C5H9CdClN2S3 (P-1): theory against experiment

Volume. Calculations give 13.13 Å³/atom with r²SCAN+rVV10. Experiment gives 13.96 Å³/atom (293 K, diffraction).